Calculated properties

## In4AlAs4Sb in Cm, neutral vacant As site (site 4 of 4), 30-atom cell, from the pure elements
DFT (PBEsol) results
defect formation energy: 2.28 eV

## In3AlP3As in Pm, neutral In vacancy (site 1 of 3), 32-atom cell, from the pure elements
DFT-LDA results
remark: doubtful: it includes the strain energy of another functional's geometry
defect formation energy: 4.57 eV

## TaMo3 in Fm-3m
DFT (PBEsol) results
density of states within about 0.4 eV of the Fermi level: 0.499 states/eV per atom
Drude plasma energy (mean over directions): 7.358 eV
resistivity times mean free path, ρλ (mean over directions): 7.466 10⁻¹⁶ Ω m²
energy of mixing from Mo and Ta in the Im-3m structure: -117.5 meV/atom

## Sc2BC2 in I4/mmm, Ti substituting for Sc, 1 in 10
DFT (r2SCAN) results
density of states within about 0.4 eV of the Fermi level: 0.328 states/eV per atom

## (0001)-oriented Pd3Zn surface in P6_3/mmc, 4.5 Å film
DFT (PBE) results
density of states within about 0.2 eV of the Fermi level: 1.013 states/eV per atom

## (0 0 1)-oriented ordered Sn0.5Ge0.5O2 surface in I4_1/a, 5.4 Å film
HSE06@PBE results
electron affinity: 6.00 eV

## TaWS4 in Cm, 2D slab, 4 layers
PBE+D3(BJ) results
mean distance to the nearest neighbour: 2.423 Å
height between the outermost atoms: 20.95 Å
mean spacing of the layers: 5.930 Å

## gallium(III) antimonide (GaSb), (1 1 0) surface plane, 8.8 Å film
DFT-LDA results
ionization energy: 4.75 eV
experiment: ionisation energy 4.91 eV ((110) face)

## magnesia (MgO) in R-3m, neutral vacant Mg site, under -2.4% of biaxial strain in the (111) plane, 32-atom cell
DFT (PBE) results
remark: doubtful: the moment doesn't fit the electron count, so bands are partly filled on this k-mesh
net spin moment of the cell: 1.723 μB
largest spin moment on one atom: 0.142 μB

## WMoSSe3 in Cm, neutral Mo interstitial, 24-atom cell, from the pure elements
DFT (PBE) results
remark: doubtful: it includes the strain energy of another functional's geometry
defect formation energy: 3.61 eV

## cubic cadmium(II) sulfide in F-43m
DFT (PBEsol) results
lattice constant a: 5.817 Å
density: 4.875 g/cm³
mean distance to the nearest neighbour: 2.519 Å
mean distance from Cd to its 4 nearest neighbours: 2.519 Å
experiment: a = 5.832 Å (cubic, 300 K), density 4.82 g/cm³ (cubic)

## Hf4WC5 in Immm
DFT (PBEsol) results
density: 13.50 g/cm³
mean distance to the nearest neighbour: 2.256 Å
lattice constant a: 3.215 Å
lattice constant b: 4.554 Å
lattice constant c: 16.09 Å
mean distance from Hf to its 6 nearest neighbours: 2.285 Å

## Ge in P43212, (001) surface, 9.0 Å film, hydrogen-capped
hybrid DFT (HSE06) results
ionization energy: 5.44 eV

## B2 MgAu in Pm-3m
SevenNet-l3i5 (machine-learned potential) results
bulk modulus: 85 GPa

## CuAgO in Cmme
DFT (PBE) results
energy of formation: -0.29 eV/atom

## tetragonal lead titanium oxide in P4mm, P substituting for O (next to 2 Ti), under +2% of biaxial strain in the (001) plane, 4.17% P
B3LYP results
calculated gap between filled and empty levels: 1.174 eV
net spin moment of the cell: 1 μB
largest spin moment on one atom: 0.304 μB

## BiSbSe2Te in R3m, sheet, 1 layer
hybrid DFT (HSE06) results
remark: doubtful
ionization energy: 5.91 eV

## (0 1 0)-oriented double perovskite MgLa2TiO6 surface, 8.5 Å film
DFT (PBE) results
ionization energy: 5.72 eV

## Hf3ZrS8 in P1
DFT (PBEsol) results
remark: doubtful
mean electronic relative permittivity: 12.42
long-wavelength refractive index (mean over directions): 3.524

## ordered HgTe0.5Se0.5 in P-4m2
DFT (PBE) results
bulk modulus: 37 GPa

## CuGaI4 in I-4, Zn substituting for Cu, 1 in 5
PET-OMat-S (machine-learned potential) results
remark: doubtful: it relaxed to a cell whose proportions differ from the given one's by over 8%
substitution energy: -0.18 eV

## ZrMnAuIn in P4mm, (110) surface, 9.8 Å film
DFT (PBE) results
work function: 4.01 eV

## spinel cadmium indium oxide, neutral vacant Cd site, 28-atom cell
DFT (PBE) results
mean outward shift of the defect site's first shell of neighbours: 0.128 Å
largest shift of a host atom: 0.135 Å

## RbInTe2, slab model of the (101) surface, about 8 Å thick
DFT (PBEsol) results
calculated band gap: 1.35 eV